At the PBE level, a 2D slab of SSeW (under an in-plane biaxial strain of -1.5%) (remark: doubtful) shows an EA of 4.0 eV.
At the PBEsol level, tetragonal CCaCoO₂ (P4/mmm) (remark: doubtful: it includes the strain energy of another functional's geometry) shows a formation enthalpy of -0.7 eV/atom.
According to PBEsol, monoclinic As₃Ga₈P₅ (Pm) (remark: doubtful: it includes the strain energy of another functional's geometry) has a formation enthalpy of -0.3 eV/atom.
Experimentally, LaLiO4Ti (P4/nmm) has a volume of 12.28 Å³/atom (diffraction). At the PET-OMAD-S (machine-learned potential) level, layered perovskite LaLiO₄Ti (remark: doubtful: it relaxed to a cell whose proportions differ from the given one's by over 8%) shows a V/N of 12 Å3/atom.
According to PBE+U, tetragonal O₁₂Pb₄RuTa₂Ti (I4/mmm) has a density of states within about 0.4 eV of the Fermi energy of 0.086 states/eV per atom.
Measurements on unstrained C2CaK2O6 (bütschliite, R-3m) find a density of 2.61 g/cm³ (X-ray density). Measurements on unstrained C2CaK2O6 (R-3m) find a = 5.382, c = 18.156 Å (diffraction). At the r²SCAN level, bütschliite C₂CaK₂O₆ (biaxial ε∥ = +1.5%, (0001) plane) shows a lattice parameter along the a axis of 5.477 Å, a length of lattice vector c of 17.64 Å, a mass per unit volume of 2.590 g cm⁻³, an average nearest-neighbour interatomic distance of 1.672 Å, a distance from potassium to the closest atom in its first coordination shell of 2.853 Å and a longest K–neighbour distance in the first coordination sphere of 2.996 Å.
According to LDA, HfGeO4 (Cmmm) (-1% biaxial strain in the (001) plane) has an electron band mass of 0.36 m₀.
At the PBEsol level, orthorhombic NiPtSi₂ (Pmc2₁) (biaxial ε∥ = -2.25%, (001) plane) shows a density of states at the Fermi level of 0.243 states/eV per atom.